Cr3CN2 [P-3m1] | MACE-MPA-0 (machine-learned potential) | average volume per atom 8.3 Å³/atom
Al2AsBi [P-4m2] | GGA-PBE | average volume per atom 28.0 Å³/atom
Co2NiAg [P3m1], +1% strain applied along the [0001] axis | PET-OMat-S (machine-learned potential) | average volume per atom 12.8 Å³/atom
alpha-quartz SiO2 [P3221] | r2SCAN meta-GGA | average volume per atom 12.6 Å³/atom [experiment: volume 12.54 Å³/atom (diffraction)]